GdNaInHg in P4/nmm was studied in PBE, where its volume per atom equals 26 Å^3/atom.
R8 silicon in R$\bar{3}$ was studied in r²SCAN, where its volume per atom equals 18 Å^3/atom. Experimentally, Si (Fd-3m) has a volume of 20.02 Å³/atom (300 K, diffraction).
ideal beta-cristobalite GeO2 in Fd-3m was studied in PBEsol+D3(BJ), where its volume per atom equals 21 Å^3/atom. In the lab, GeO2 (P42/mnm) shows a volume of 9.23 Å³/atom (diffraction).
Fe$_2$Y in P6$_3$/mmc (+0.75% biaxial strain parallel to (0001)) was studied in SevenNet-l3i5 (machine-learned potential), where its volume per atom equals 16 Å^3/atom.